With r2SCAN meta-GGA, we obtain for monoclinic CsZnAs (cesium zinc arsenide) [C2/m] (remark: without LO-TO splitting) a maximum zone-center phonon frequency (no LO-TO splitting) of 266 cm⁻¹.

With PBEsol+D3(BJ), we obtain for tetragonal LaInTe (lanthanum indium telluride) [P4/nmm] an electronic DOS in a window of about ±0.2 eV centered on the Fermi energy of 0.855 states/eV per atom.

Calculations on orthorhombic NbWSiGe [Pmm2] with vdW-DF-cx yield an electronic DOS in a window of about ±0.2 eV centered on the Fermi energy of 0.555 states/eV per atom.

Calculations on rock-salt AgCl (uniaxial [111] strain of -1.6%) with DFT (PBEsol) yield a calculated min. direct gap of 3.020 eV. In experiments on unstrained AgCl (Fm-3m), the smallest direct gap is 5.1 eV (roughly, at an unstated temperature, from the absorption edge).

With DFT (PBEsol), we obtain for orthorhombic CaCd2ZnO4 (calcium cadmium zinc oxide) [Imma] (remark: doubtful) a hole eff. mass (directional harmonic avg.) of 0.803 m_0.

Calculations on monoclinic Na2Li2ZrO4 (sodium lithium zirconium oxide) [C2/m] with DFT (PBEsol) (remark: without LO-TO splitting) yield a maximum zone-center phonon frequency (no LO-TO splitting) of 617 cm⁻¹.

With rSCAN, we obtain for Co8Al3C [P422] (remark: doubtful: it includes the strain energy of another functional's geometry) a ΔH_f of 0.2 eV atom⁻¹.

With PBEsol+DMFT, we obtain for tetragonal Y-Ni-In compound Y2NiIn [P4/mmm] a largest lasting magnetic moment of any d shell in the paramagnetic regime of 0.075 μ_B, a max. instantaneous d moment of 1.006 μ_B and a quasiparticle mass renormalisation of 1.094.